Computed values

Formula; Symmetry; experimental value; Method; Remark; Enthalpy of formation [eV atom⁻¹]
CdZn3STe3; R3m; -; HSE06; -; -0.64
orthorhombic BaSi2; Pnma; formation enthalpy -140 kJ/mol, or -0.484 eV/atom (powder, Knudsen effusion vapour pressures); rev-vdW-DF2; doubtful: it includes the strain energy of another functional's geometry; -0.34
La5 Lu3 O12; Pm; -; r2SCAN; -; -3.60
Ca2 P2 Sr1; P-3m1; -; r2SCAN; -; -1.35
As1 O8 P1 Tl6; P3; -; r2SCAN; -; -1.43
Cu4 Pt1 Ta1; F-43m; -; HSE06; -; -0.18
SnSi4C5; Imm2; -; HSE06; -; -0.03
As1 Ga3 In1 N1 P2; Pmm2; -; HSE06; -; -0.33
Ba2CrSbSO5; I4mm; -; LAK; doubtful: it includes the strain energy of another functional's geometry; -2.19
As2 Ga4 P1 Sb1; P-4m2; -; LDA; -; -0.26
Pb1 S2 Se4 Sn5; C2/m; -; optB86b-vdW; doubtful: it includes the strain energy of another functional's geometry; -0.52
Au2PdCuIn2; P-4m2; -; r2SCAN-L; -; -0.13
Pb2 S1 Se1 Sn2 Te2; Pm; -; LDA; -; -0.39
Cu1 Ti2 W1; P4/mmm; -; PBEsol; -; -0.07
Ag2 In1 Sb1; Pmmm; -; PBEsol; -; 0.13
TaVN; P-3m1; -; LAK; -; -0.86
Nb1 Ru1 Si1; P4/nmm; -; LDA; -; -0.57
Ir2 Mo1; Cmcm; -; HSE06; doubtful: it includes the strain energy of another functional's geometry; -0.34
V2Se; P4/nmm; -; HSE06+D3(BJ); -; -0.55
As1 Cu3 Te4; I-42m; -; SOGGA; doubtful: it includes the strain energy of another functional's geometry; 0.04
Ag2 Cu1 In1; Pmmm; -; HSE06; -; -0.02
Au2 Cl2 Cs1 F4 Rb1; Cm; -; PBEsol; -; -1.52
ordered Hf₀.₅Zr₀.₅N; Pmma; -; r2SCAN; -; -1.88
Y6Al2C; Fm-3m; -; r2SCAN; -; -0.42